{"formula": "B2 RuV", "sg": "#221", "xc": "r²SCAN", "maximum local magnetic moment [μ_B]": 0.93, "magnetisation μ_0M [T]": 0.35, "unsigned degree of spin polarisation at E_F [%]": 70}
{"formula": "IrCo5", "sg": "#189", "xc": "r²SCAN", "maximum local magnetic moment [μ_B]": 1.97, "magnetisation μ_0M [T]": 1.66, "unsigned degree of spin polarisation at E_F [%]": 64, "E(lowest non-FM order) − E(FM) [meV per magnetic atom]": 137}
{"formula": "Pd3NiFe8", "sg": "#123", "xc": "r²SCAN", "maximum local magnetic moment [μ_B]": 3.15, "magnetisation μ_0M [T]": 1.92, "unsigned degree of spin polarisation at E_F [%]": 65, "E(lowest non-FM order) − E(FM) [meV per magnetic atom]": 40}
{"formula": "low-temperature 2H-barium manganite", "xc": "HSE", "maximum local magnetic moment [μ_B]": 2.55, "magnetisation μ_0M [T]": 0.00, "E(lowest non-FM order) − E(FM) [meV per magnetic atom]": -107, "experiment": "ordered moment = 1.31 μB (for Mn, at 1.7 K, by neutron diffraction, on a powder)"}
{"formula": "Ir3Co2Fe3", "sg": "#99", "xc": "r²SCAN", "maximum local magnetic moment [μ_B]": 3.33, "magnetisation μ_0M [T]": 1.85, "unsigned degree of spin polarisation at E_F [%]": 51, "E(lowest non-FM order) − E(FM) [meV per magnetic atom]": 14}
{"formula": "WMo2O6", "sg": "P42nm", "xc": "r2SCAN+U", "maximum local magnetic moment [μ_B]": 1.62, "magnetisation μ_0M [T]": 0.67, "unsigned degree of spin polarisation at E_F [%]": 100, "E(lowest non-FM order) − E(FM) [meV per magnetic atom]": 14}
{"formula": "Mg16Cr3S19", "sg": "I4/mmm", "xc": "r²SCAN", "remark": "the magnetic order is undecided", "maximum local magnetic moment [μ_B]": 3.49, "magnetisation μ_0M [T]": 0.07, "unsigned degree of spin polarisation at E_F [%]": 47, "E(lowest non-FM order) − E(FM) [meV per magnetic atom]": -47}
{"formula": "Ba3PbNiCrRe2O12", "sg": "R3m", "xc": "r²SCAN", "maximum local magnetic moment [μ_B]": 2.22, "magnetisation μ_0M [T]": 0.09, "unsigned degree of spin polarisation at E_F [%]": 100, "E(lowest non-FM order) − E(FM) [meV per magnetic atom]": -11}